Calculations on B$_6$BrK$_3$O$_{10}$ [R3m, no. 160] with RPBE yield a volume per atom of 14.2 Å³ per atom. Experimentally, it has a volume of 13.08 Å³/atom (293 K, diffraction).

With HSEsol, we obtain for cubic AsB an E$_{form}$ of -0.13 eV/atom.

With r²SCAN0, we obtain for trirutile MgO$_6$Ta$_2$ a theoretical direct gap E$_g$^dir of 5.63 eV. Experimentally, it has a band gap of 4.28 eV (absorption edge in optical transmission).

With optB88-vdW, we obtain for NaCl-type ILi a length of lattice vector a of 5.985 angstrom. In the lab, ILi (Fm-3m) shows a = 6.012 Å (300 K).

With r²SCANh, we obtain for B$_4$Re [P6$_3$/mmc, no. 194] an effective isotropic shear modulus μ of 254 GPa, an isotropic modulus of elasticity E of 608 GPa, a Poisson's ratio (polycrystalline average) of 0.195, a single-crystal elastic constant C11 of 627 GPa, a single-crystal elastic constant C12 of 127 GPa and a single-crystal elastic constant C13 of 118 GPa.

Calculations on alpha-Ge with revTPSS yield a theoretical direct gap E$_g$^dir of 0.11 eV.

With RPBE, we obtain for Fe$_4$P$_{12}$Pr [Im-3, no. 204] a volume per atom of 14.3 Å³ per atom. Experiment gives it a volume of 14.03 Å³/atom (diffraction).

Calculations on PRe$_2$ [Pnma, no. 62] with PET-MAD, Reuss's bound at 300 K, on a structure that the potential relaxed and DFT didn't yield an incompressibility of 237 GPa. Measurements on it find a bulk modulus of 304 GPa (powder).

Calculations on B2 MgAg [Pm-3m] with revTPSS yield a length of lattice vector a of 3.291 angstrom. When it is measured, a = 3.32 Å (B2).

Calculations on L21 GeRu$_2$V with vdW-DF2 yield a length of lattice vector a of 6.172 angstrom.

Calculations on Li3NiCoMnO6 [C2] with revPBE+D3 (remark: in its own antiferromagnetic order) yield a net magnetization of 0.00 Bohr magnetons per atom.

With r2SCAN meta-GGA, we obtain for MgO [Fm-3m, no. 225] an effective isotropic shear modulus μ of 135 GPa, an isotropic modulus of elasticity E of 319 GPa, a Poisson's ratio (polycrystalline average) of 0.181, a single-crystal elastic constant C11 of 312 GPa, a single-crystal elastic constant C12 of 94.7 GPa and a single-crystal elastic constant C13 of 94.7 GPa. Measurements on MgO (Fm-3m) find a shear modulus of 131 GPa (periclase, 298 K, VRH aggregate from single-crystal moduli), a Young's modulus of 310 GPa (at room temperature, on a single crystal), a Poisson's ratio of 0.184 (rock salt, 293 K, Hill average of single-crystal constants, resonance), a C11 of 294 GPa (cubic) and a C12 of 95.36 GPa (single crystal, 298 K).

Calculations on BaS$_2$Sn [P2$_1$/c, no. 14] with PBE0 yield a length of lattice vector a of 6.125 angstrom, a lattice constant b of 12.339 angstrom, a lattice parameter c of 6.294 angstrom and a unit cell parameter beta of 95.85 °. Measurements on it find a = 6.092, b = 12.162, c = 6.246 Å (monoclinic, P21/c setting, powder XRD, on the paper's own axes).

Calculations on α-O$_3$Ti$_2$ with BEEF-vdW yield a net magnetization of 0.00 Bohr magnetons per atom.

Calculations on GdIn$_3$ [Pm-3m, no. 221] with DFT (PBEsol) yield a volume per atom of 24.0 Å³ per atom.

With r²SCANh, we obtain for orthorhombic FeSe$_2$ a net magnetization of 0.00 Bohr magnetons per atom.